Calculated properties

Crystal & Space group & System & lab value & Method & Remark & Result \\
\hline
Pb9SnBi2 & P4/mmm & - & - & MGGAC & - & calculated E_gap 0.00 eV \\
Li2HgGeTe2S2 & C2 & - & - & PET-OMAD-S+D3(BJ) (machine-learned potential) & - & mean atomic volume 24.1 Å3/atom \\
IrPd₃ & #221 & - & - & r2SCAN & doubtful & density of states within about 0.2 eV of the Fermi energy 1.277 states/eV per atom; ⟨vF⟩ 3.442 10⁵ m/s \\
LaGa₂ & #191 & biaxial ε∥ = -3.6%, (112̄0) plane & - & PBEsol & without LO-TO splitting & top zone-centre optical mode 269 cm^-1 \\
Cd₂Sn₂AsSb₃ & #5 & - & - & r2SCAN & - & lattice constant a 14.20 Å; unit cell dimension b 6.488 Å; lattice parameter c 6.452 Å; density 5.631 g/cm^3; average nearest-neighbor distance 2.723 Å; cell angle beta (conventional cell) 116.5 degrees \\
FePd₂Se₂ & #72 & under uniaxial strain of -2.4% in the [010] direction, other dimensions fixed & - & HSE06 & - & net spin moment 0.43 μ_B/atom \\
CdSc₂Zr & #123 & - & - & PBEsol & - & ΔHf -0.19 eV/atom \\
Fe₃CoMn₂ & #12 & biaxial ε∥ = -1.6%, (001) plane & - & PBEsol & doubtful & density of states within about 0.2 eV of the Fermi energy 1.308 states/eV per atom; degree of spin polarisation around EF -0.47 %; maximum spin magnetic moment on a single atom 1.404 μ_B; strain energy Es 7.024 meV/atom; ⟨σ∥⟩ (tension positive) -6.850 GPa \\
Pt₅PdS₁₂ & #12 & - & - & HSE06+D3(BJ) & - & electron effective mass m* 0.34 m_0 \\
S & #166 & - & S (Fddd): volume = 25.76 Å³/atom (298 K, diffraction) & r2SCAN+D3(BJ) & - & mean atomic volume 22.3 Å3/atom \\
TiAl2 & Cmmm & +1.5% biaxial strain in the (100) plane & - & r2SCAN & - & maximum distance from Al to its first-shell neighbors 2.929 Å; out-of-plane strain ε⊥ for the (100) orientation -0.954 % \\
Sr₂CaNAs & #123 & - & - & B1WC & - & calculated E_gap 1.03 eV \\
HfZrSnSe6 & P3m1 & at 1 GPa & - & PBEsol & - & density of states within about 0.2 eV of the Fermi energy 0.404 states/eV per atom \\
C4H16Cl6N2Pt & Immm & -2.4% uniaxial strain along [100], other dimensions held & - & WC & doubtful & directional harmonic mean hole mass ⟨1/mh*⟩⁻¹ 4.758 m_0 \\
In₂HfBr₂I₄ & #12 & - & - & HSE06 & - & calculated E_gap 2.80 eV \\
CaIrO3-type MgGeO₃ & - & - & MgGeO3 (ilmenite, R-3): density = 4.97 g/cm³ & HSE06 & - & lattice constant a 2.804 Å; unit cell dimension b 9.334 Å; lattice parameter c 6.920 Å; density 5.315 g/cm^3; average nearest-neighbor distance 1.925 Å; shortest O–X distance (X in the first shell) 1.896 Å \\
V₃MoC₄ & #74 & - & - & PBEsol & - & ΔHf -0.38 eV/atom \\
TiVCSi & #164 & -2.4% uniaxial strain parallel to [0001] & - & HSE12s & - & calculated E_gap 0.00 eV \\
GeSi₃C₃Sn & #156 & - & - & r2SCAN & - & density of states within about 0.4 eV of the Fermi energy 0.114 states/eV per atom \\
NiAl₃ & #47 & biaxial ε∥ = -0.8%, (001) plane & - & PET-OMAD-S (machine-learned potential) & - & mean atomic volume 13.7 Å3/atom \\
Mg2Y3 & P4/mmm & at 4.5 GPa & - & r2SCAN & doubtful & refractive index at 193 nm 1.260 \\
UCuP2 & P4/nmm & - & UCuP2 (I4/mmm): saturation moment per atom = 0.245 μB (single crystal, magnetisation) & PBEsol+SOC & - & net spin moment 0.41 μ_B/atom \\
AlInSi₂S₆ & #149 & - & - & PBEsol+D3 & - & elastic tensor component C33 46.16 GPa; elastic tensor component C44 9.34 GPa; ν (Hill average) 0.262 \\
Ta₂TiMo₉ & #71 & - & - & HSE06 & - & calculated E_gap 0.00 eV \\